Calculated properties

Q: What does r²SCAN+D3(BJ) give for InB3N4 [Imm2] (at a pressure of 3 GPa)?
A: The density of states N(E) averaged over approximately EF ± 0.2 eV is 0.034 states/eV per atom.

Task: estimate the GGA-PBE result for CuNiSe2 [P3m1].
Answer: density ρ 5.852 g cm⁻³, ⟨dNN⟩ 2.336 Å, lattice parameter along the a axis 3.720 Å, c-axis lattice parameter 6.635 Å and average Ni-site bond length (4 nearest neighbors) 2.327 Å

Task: estimate the GGA-PBEsol result for InGaAlP3 [P3m1].
Answer: elastic constant C13 41.81 GPa, elastic constant C33 154.3 GPa, elastic constant C44 36.38 GPa, Poisson's ratio νH in the Hill approximation 0.273, empirical-model Hv 6.301 GPa and isotropic aggregate VP 5.892 km/s

Q: What does LDA give for rock-salt hafnium(III) nitride (under biaxial strain of +3% in the (001) plane)?
A: The mean atomic volume is 11.7 Å^3/atom.
In experiments on unstrained HfN (Fm-3m), the volume is 11.53 Å³/atom (diffraction).

Task: estimate the r²SCAN+D3(BJ) result for B2NP [P3m1].
Answer: lattice parameter along the a axis 2.815 Å, c-axis lattice parameter 19.26 Å, density ρ 2.510 g cm⁻³ and ⟨dNN⟩ 1.692 Å

Q: What does HSEsol give for a two-dimensional crystal of ZrTiSn2S8 (both in-plane lattice constants changed by +1.5%)?
A: The ionization potential (IP) is 7.30 eV.

Task: estimate the rigid-ion Morse (force field) result for MgZnSiGeO6 [R3].
Answer: mean atomic volume 9.5 Å^3/atom

Task: estimate the GGA-PBE result for Co9Cu5 [P3m1].
Answer: density of states N(E) averaged over approximately EF ± 0.4 eV 0.886 states/eV per atom, spin polarization ratio near the Fermi energy -58.77 % and largest on-site spin moment 1.688 Bohr magnetons

Task: estimate the LDA result for ScAlO3 [Cm] (-2.4% uniaxial strain along [100]) (remark: doubtful: the differences between the cells may be largely numerical noise or rounding).
Answer: directionally averaged hole effective mass (harmonic mean) 1.643 mₑ

Q: What does GGA-PBE give for MnFePt3Ni3 [P-4m2] (under biaxial strain of +1.5% in the (001) plane)?
A: The lattice strain Δd/d0 of the (001) planes is -1.657 %.

Task: estimate the HSE06@PBE result for InAl2As3 [I-4m2].
Answer: calculated smallest valence-to-conduction band gap at the same k-point 1.941 eV

Task: estimate the PET-OMAD-S (machine-learned potential) result for TiTaC2 [R-3m] (remark: without LO-TO splitting).
Answer: highest Γ-point phonon frequency 713 cm-1

Task: estimate the PBE+D3(BJ) result for a two-dimensional crystal of InSb3Te6 (remark: doubtful).
Answer: ionization potential (IP) 4.95 eV

Task: estimate the PBEsol+D3(BJ) result for MgCdS2O8 [Amm2].
Answer: calculated VBM–CBM gap 3.88 eV

Q: What does GGA-PBEsol give for ZnSnS2 [Pm]?
A: The mean first-shell distance ⟨R⟩ for the S site is 2.489 Å.

Task: estimate the GGA-PBEsol result for C15 CaAl2 [Fd-3m] (under biaxial strain of +3% in the (001) plane, other dimensions fixed).
Answer: density of states N(E) averaged over approximately EF ± 0.2 eV 0.469 states/eV per atom, E_strained − E_unstrained 16.24 meV per atom and average in-plane stress (tensile positive) 3.866 GPa